DFT results

Q: What does r2SCAN meta-GGA give for AuORb3 in Cmcm (no spin)?
A: The calculated E_gap is 0.67 eV.

Q: What does r²SCAN+U give for FeMoO7V in Cc?
A: The calculated E_gap is 2.65 eV.

Task: estimate the r2SCAN meta-GGA result for Al2O6SrTh in I4/mmm.
Answer: calculated E_gap 4.84 eV

Q: What does r²SCAN+rVV10 give for Hf3As2S4 in P-3m1?
A: The calculated E_gap is 0.00 eV.

Experimentally, NaO3Sb (ilmenite, R-3) has a band gap of 3.6 eV.
Q: What does DD-r²SCANH with spin-orbit coupling give for perovskite NaO3Sb?
A: The calculated E_gap is 4.34 eV.

Task: estimate the HSE06 hybrid DFT result for Pd2SeS3 in Cc.
Answer: calculated E_gap 1.73 eV

Q: What does HSE06 hybrid DFT give for F6KMg2Rb in Fm-3m?
A: The calculated E_gap is 9.45 eV.

Q: What does r²SCAN+rVV10 give for Be2F5K in C2/c?
A: The calculated E_gap is 8.44 eV.

Task: estimate the r²SCAN+D4 result for AlCl3 in C2/m.
Answer: calculated E_gap 5.86 eV

Q: What does r2SCAN meta-GGA give for AgF6MgV in Imma?
A: The calculated E_gap is 0.98 eV.

Q: What does an optimally tuned hybrid give for AlO(OH) in Pmn21?
A: The calculated E_gap is 9.63 eV.

Q: What does GW (G0W0 from r²SCAN) give for Cl6GeH2Si in Pmn2_1 (start: r²SCAN)?
A: The calculated E_gap is 8.49 eV.

Q: What does r²SCAN+rVV10 give for Al4As5Tl in I-4?
A: The calculated E_gap is 1.68 eV.

Task: estimate the HSE06 hybrid DFT result for CdCsP7 in P321.
Answer: calculated E_gap 2.80 eV

Task: estimate the HSE06 hybrid DFT result for In(OH)3·H2O in Pc.
Answer: calculated E_gap 5.14 eV

Q: What does DD-r²SCANH give for KLiBeF4 in P63?
A: The calculated E_gap is 13.65 eV.

Q: What does DFT (PBE) give for AsIn2PSr in P-3m1?
A: The calculated E_gap is 0.00 eV.

Measurements on Ca3O6W (P21/c) find a band gap of 3.6 eV (powder, diffuse reflectance).
Task: estimate the HSE06 hybrid DFT result for double perovskite Ca3O6W.
Answer: calculated E_gap 4.71 eV

Q: What does r²SCAN+U give for Mn2NiO6Ra in Cm?
A: The calculated E_gap is 2.15 eV.

Task: estimate the HSEsol result for rock salt BaPo.
Answer: calculated E_gap 1.95 eV

Q: What does HSE06 hybrid DFT give for Ag4Te4Ti in I-42m?
A: The calculated E_gap is 1.55 eV.

Q: What does r2SCAN meta-GGA give for BaO4PbTi in P2_1?
A: The calculated E_gap is 3.63 eV.

Task: estimate the r2SCAN meta-GGA result for BCo2Mn in Cmcm.
Answer: calculated E_gap 0.00 eV

Task: estimate the r2SCAN meta-GGA result for CsHg4Ti4 in Cmmm.
Answer: calculated E_gap 0.00 eV